Compound & Space group & Method & Result & experiment \\
\hline
Rh$_{3}$Pt & I4/mmm & DFT (r2SCAN) & net magnetic moment μ 0.00 Bohr magnetons per atom & - \\
NaGaH4 & P6222 & DFT (r2SCAN) & bulk elastic modulus 13 GPa & - \\
KCu$_{3}$Te$_{2}$ & C2/m & DFT (PBE) & volume per atom 24.2 Å^3/atom & volume = 23.66 Å³/atom (diffraction) \\
GdTa$_{2}$Ge & Cmcm & DFT (r2SCAN) & volume per atom 20.6 Å^3/atom & - \\
CaMnFeGe$_{2}$ & Cmme & DFT (r2SCAN) & net magnetic moment μ 0.00 Bohr magnetons per atom & - \\
Li3Y2AsP2 & R3m & hybrid DFT (HSE06) & calculated minimum direct energy gap 1.31 eV & - \\
CsAgUS$_{3}$ & Cmcm & r²SCAN+rVV10 & largest atomic magnetic moment 1.94 Bohr magnetons; magnetization 0.14 T & - \\
rubidium hexafluorozirconate & P-3m1 & hybrid DFT (HSE06) & calculated minimum direct energy gap 9.22 eV; density 3.83 g/cm³; formation energy ΔE$_{cp}$ relative to the most competing phases -9 meV atom⁻¹ & - \\
V2WO6 & P42/mnm & DFT (r2SCAN) & calculated minimum direct energy gap 0.24 eV & - \\
SrBe(OH)$_{4}$ & C2 & r²SCAN+rVV10, at 0 K, by one route & P$_{s}$ 60.4 μC/cm2 & - \\
orthorhombic Na2CrO4 & Cmcm & DFT (PBE) & net magnetic moment μ 0.00 Bohr magnetons per atom & - \\
EuTa2W2C5 & R-3m & DFT (r2SCAN) & net magnetic moment μ 0.65 Bohr magnetons per atom & - \\